## AsS3Sm4 (C2/m)
the Hubbard-I limit (on PBEsol, with multiplets scaled to measurement) results
energy of the unoccupied 4f level above the Fermi level: 0.64 eV
rare-earth valence (Hubbard-I): 3